Calculated properties

In the lab, unstrained ZrAg (P4/nmm) shows a volume of 19.85 Å³/atom (diffraction). When B11 ZrAg (P4/nmm) (+2.4% uniaxial strain along [110]) is calculated with LDA, the V/N is 19.1 Å3/atom. Experimentally, unstrained Rb (Im-3m) has a volume of 88.14 Å³/atom (77 K, diffraction). When Rb (Im-3m, #229) ((111) plane strained biaxially by +0.8%) is calculated with r²SCAN, the V/N is 95.9 Å3/atom. When Ca2Pb (Fm-3m) is calculated with LDA, the V/N is 34.0 Å3/atom. When Cs2PtCl6 (Fm-3m) is measured, the volume is 29.41 Å³/atom (diffraction). When vacancy-ordered double perovskite Cs2PtCl6 is calculated with r²SCAN, the V/N is 30.5 Å3/atom. Measurements on CdSe (P63mc) find a volume of 28.05 Å³/atom (diffraction). We ran PET-OMAD-S (machine-learned potential) on cadmoselite (CdSe) and found that its V/N is 28.2 Å3/atom. When In3GaN4 (P-4m2) is calculated with PBEsol, the V/N is 14.4 Å3/atom. We ran PET-OMat-S (machine-learned potential) on Ta2GaC MAX phase (P6_3/mmc, #194) and found that its V/N is 14.5 Å3/atom. When ScGaAl2N4 (P4mm) is calculated with PBE, the V/N is 9.7 Å3/atom. In experiments on BAsO4 (I-4) at ambient pressure, the volume is 11.26 Å³/atom (diffraction). We ran PBE on cristobalite-type BAsO4 (I-4) (at 9 GPa) and found that its V/N is 10.4 Å3/atom. When unstrained SiO2 (P3221) is measured, the volume is 12.56 Å³/atom (diffraction). We ran rSCAN on β-cristobalite SiO2 (I-42d, #122) ((001) plane strained biaxially by -1%) and found that its V/N is 14.6 Å3/atom. When Heusler HfPd2Al (Fm-3m) (at 4 GPa) is calculated with PBEsol, the V/N is 15.6 Å3/atom. We ran r²SCAN on Au2CuIn (P-6m2) and found that its V/N is 17.5 Å3/atom. We ran vdW-DF-cx on InBNSb (R3m, #160) and found that its V/N is 17.5 Å3/atom. In the lab, HfN (Fm-3m) shows a volume of 11.53 Å³/atom (diffraction). We ran SevenNet-0 (machine-learned potential) on B1 HfN and found that its V/N is 11.7 Å3/atom. In the lab, unstrained ZnO (P63mc) shows a volume of 11.90 Å³/atom (293 K, diffraction). When wurtzite ZnO ((0001) plane strained biaxially by -0.8%) is calculated with PET-MAD-S 1.6 (machine-learned potential), the V/N is 11.7 Å3/atom. As measured, unstrained BaAlGeH (P3m1) has a volume of 21.32 Å³/atom (300 K, diffraction). We ran BLYP on BaAlGeH (P3m1, #156) ((0001) plane strained biaxially by -2%) and found that its V/N is 22.7 Å3/atom. Measurements on PbTiO3 (P4mm) find a volume of 12.62 Å³/atom (298 K, diffraction). We ran LDA on tetragonal PbTiO3 and found that its V/N is 12.1 Å3/atom. In the lab, PdZn (P4/mmm) shows a volume of 14.06 Å³/atom (diffraction). When L10 PdZn (P4/mmm) is calculated with PBEsol, the V/N is 13.7 Å3/atom. Measurements on Y (P63/mmc) find a volume of 33.79 Å³/atom (diffraction). When hcp Y (P6_3/mmc, #194) is calculated with LDA, the V/N is 29.9 Å3/atom. When Mo (Im-3m) at ambient pressure is measured, the volume is 15.58 Å³/atom (diffraction). We ran LDA on Mo (Im-3m) (at 5 GPa) and found that its V/N is 14.9 Å3/atom. In experiments on Ti3Pt (Pm-3n), the volume is 15.91 Å³/atom (diffraction). When A15 Ti3Pt is calculated with PBEsol, the V/N is 15.4 Å3/atom. When intermetallic CaHg2 (P6/mmm, #191) is calculated with LDA, the V/N is 23.3 Å3/atom. As measured, BN (F-43m) at ambient pressure has a volume of 5.91 Å³/atom (diffraction). We ran WC on zincblende BN (pressure: 8 GPa) and found that its V/N is 5.8 Å3/atom. When ordered Si0.5Sn0.5 (P6_3mc, #186) ((0001) plane strained biaxially by +2.25%) is calculated with PBEsol, the V/N is 27.8 Å3/atom.